DFT results

crystal & space group & observed & functional & result \\
\hline
graphite (C) & P63/mmc & volume 8.82 Å³/atom (diffraction) & GFN1-xTB (tight binding) & atomic volume 8.5 Å³ per atom \\
In2GaAlO6 & R3 & - & PBE+D3 & theoretical E$_{g}$ (direct) 2.253 eV \\